{"compound": "BeAl2S4", "space_group": "I-42m", "method": "r2SCAN", "formation energy [eV per atom]": -1.2}
{"compound": "Cu₂LiS₂", "space_group": "I4/mmm", "method": "r2SCAN", "formation energy [eV per atom]": -0.5}
{"compound": "ScCuTe₂", "space_group": "P3m1", "method": "r2SCAN+rVV10", "magnetic moment [μB per atom]": 0.0}
{"compound": "Os₄SrAs₁₂", "space_group": "Im-3", "method": "r2SCAN", "density [g/cm³]": 9.18, "energy above competing phases [meV/atom]": 14, "cohesive energy [eV/atom]": 4.40, "states at Fermi level [per eV per atom]": 0.77}
{"compound": "ZnBa₂TeO₆", "space_group": "Fm-3m", "method": "G₀W₀@r2SCAN, before the exciton", "calculated band gap by G0W0, before the exciton [eV]": 3.22}
{"compound": "TaPbS₂", "space_group": "P-6m2", "system": "wavelength: 633, thickness: 10", "method": "r2SCAN, for the best-conducting or the mean polarisation", "energy of the lowest plasmon for the best-conducting or the mean polarisation [eV]": 19.20}
{"compound": "ZrLi₂KP₂", "space_group": "P-3m1", "method": "r2SCAN+rVV10", "highest vibration at Γ, without the longitudinal shift [cm⁻¹]": 470, "lowest optical vibration [cm⁻¹]": 23, "frequency of K in step with its own copies [cm⁻¹]": 52}
{"compound": "InSn7", "space_group": "P-43m", "method": "PBEsol, quasi-harmonic to first order", "mean linear thermal expansion at 300 K by PBEsol [10⁻⁶/K]": 5.3, "mean linear thermal expansion from 300 to 1000 K by PBEsol [10⁻⁶/K]": 5.7, "mean Grüneisen parameter at 300 K by PBEsol": 0.54, "thermal pressure coefficient at 300 K by PBEsol [MPa/K]": 0.62}
{"compound": "Hg3Ta2F12", "space_group": "C2/m", "method": "HSE06", "calculated least direct gap [eV]": 3.94, "calculated band gap with spin-orbit coupling [eV]": 3.90, "density [g/cm³]": 4.61, "energy above competing phases [meV/atom]": 9}
{"compound": "tetragonal VLaO₄", "method": "r2SCAN", "density [g/cm³]": 4.63, "energy above competing phases [meV/atom]": -172, "cohesive energy [eV/atom]": 6.60}
{"compound": "FeB-type PtY", "method": "r2SCAN", "formation energy [eV per atom]": -1.4, "experimental value": "formation enthalpy -1.078 eV/atom (powder, direct synthesis calorimetry at 1473 K)"}
{"compound": "In₃PO₄", "space_group": "P1", "method": "r2SCAN with independent particles and G0W0's gap", "electronic permittivity by independent particles": 8.67}
{"compound": "RhTe₃", "space_group": "C2/m", "system": "wavelength: 633, thickness: 10", "method": "r2SCAN, for the best-conducting or the mean polarisation", "remark": "above a zero of ε1 at 1.47 eV that is too damped to count", "energy of the lowest plasmon for the best-conducting or the mean polarisation [eV]": 19.19}
{"compound": "Ca2Nb2O7", "space_group": "Fd-3m", "method": "r2SCAN", "mean mass of the heavier carrier [mₑ]": 2.78}
{"compound": "Y2MgPd2", "space_group": "P4/mbm", "method": "PBEsol", "calculated band gap [eV]": 0.0}
{"compound": "HgBr", "space_group": "I4/mmm", "method": "r2SCAN+D4", "electron effective mass [electron masses]": 0.37}
{"compound": "ZrYSb", "space_group": "P4/nmm", "method": "r2SCAN+rVV10", "remark": "the magnetic order is undecided", "largest atomic moment [μB]": 0.14, "magnetisation [T]": 0.08, "size of the spin polarisation at Fermi level [%]": 24, "lead of parallel spins over the best other order [meV per magnetic atom]": 3}
{"compound": "LaLiO₂", "space_group": "P4/mmm", "method": "r2SCAN+U", "volume [Å³ per atom]": 13}
{"compound": "Ba3SiO", "space_group": "P63/mmc", "method": "HSE06", "formation energy [eV per atom]": -1.2}
{"compound": "Mg2AuZn3", "space_group": "P63/mmc", "method": "r2SCAN", "width of the hyperbolic range of photon energy [eV]": 0.00, "chroma C*": 4, "lightness L*": 89, "redness a*": 1, "yellowness b*": 4, "least plasma energy over polarisations [eV]": 5.27}
{"compound": "Sn₄In₄Ba", "space_group": "I4/mmm", "method": "r2SCAN+rVV10", "volume [Å³ per atom]": 29}
{"compound": "Ba3Rh4Pb4", "space_group": "I-43m", "method": "r2SCAN", "energy above competing phases [meV/atom]": 6, "states at Fermi level [per eV per atom]": 0.68}
{"compound": "Zr₃Al₄Zn₃N₁₀", "space_group": "R3m", "method": "r2SCAN", "calculated band gap [eV]": 1.6}
{"compound": "Au2MnIn", "space_group": "Fm-3m", "method": "r2SCAN", "formation energy [eV per atom]": -0.3}
{"compound": "GeSiAs₂", "space_group": "P6₃/mmc", "method": "r2SCAN+rVV10", "density [g/cm³]": 4.42, "energy above competing phases [meV/atom]": 22, "cohesive energy [eV/atom]": 3.81}
{"compound": "BaSnBrCl3", "space_group": "P21/m", "method": "HSE06", "calculated least direct gap [eV]": 4.21}
{"compound": "GeSe₂O₆", "space_group": "Pa-3", "method": "r2SCAN+D4", "magnetic moment [μB per atom]": 0.0}
{"compound": "NiBaAsH", "space_group": "P4/nmm", "method": "r2SCAN", "root-mean-square Fermi velocity [10⁵ m/s]": 4.79, "ratio of the middle to the lowest plasma frequency": 7.0}
{"compound": "BaN₆", "space_group": "C2/m", "method": "r2SCAN", "volume [Å³ per atom]": 17}
{"compound": "Rh₂Re", "space_group": "Cmcm", "method": "linear response in PBEsol", "electron-phonon coupling λ": 0.35}
{"compound": "half-Heusler CdCuSb", "method": "r2SCAN+rVV10", "magnetic moment [μB per atom]": 0.0}
{"compound": "TaGa₃Ca₃Si₂O₁₄", "space_group": "P321", "method": "r2SCAN", "largest coupling of a longitudinal thickness vibration [%]": 0.1, "largest longitudinal piezoelectric strain coefficient [pC/N]": 2.7, "largest longitudinal piezoelectric stress coefficient [C/m²]": 0.21, "largest transverse coefficient e31,f of a clamped film [C/m²]": 1.41, "largest longitudinal piezoelectric voltage coefficient [mV m/N]": 12.1, "largest harvesting figure e31,f²/ε [GPa]": 10.9}